Computed values

## ThCr2Si2-type SrCo2Si2 (I4/mmm)
DFT-r2SCAN results
volume: 16.5 Å³ per atom

## RbCaF3 (rubidium calcium trifluoride) (Pm-3m)
r2SCAN+rVV10 results
volume: 17.3 Å³ per atom
measured: volume = 17.56 Å³/atom (diffraction)

## K7O2Cl3 (I4/mmm)
r2SCAN+rVV10 results
volume: 27.6 Å³ per atom

## La2Ni3Sb4 (P-4m2)
DFT-r2SCAN results
volume: 22.5 Å³ per atom

## Ti2NbSi (Cmcm)
DFT-r2SCAN results
volume: 16.3 Å³ per atom

## Nb4GaC3 (P63/mmc)
DFT-r2SCAN results
volume: 12.9 Å³ per atom

## PrFe4B4 (P42/n)
DFT-r2SCAN results
volume: 11.0 Å³ per atom

## RbNaPbO3 (C2/c)
r2SCAN+rVV10 results
volume: 16.9 Å³ per atom

## Ag2CuNbTe4 (P-42m)
r2SCAN+rVV10 results
volume: 29.6 Å³ per atom

## ordered Zr0.25Ti0.75N (Cmmm)
DFT-r2SCAN results
volume: 10.2 Å³ per atom

## Na2Sn2S3 (C2/m)
r2SCAN+rVV10 results
volume: 25.7 Å³ per atom

## Ti2Ni-type Hf2Co
DFT-r2SCAN results
volume: 17.8 Å³ per atom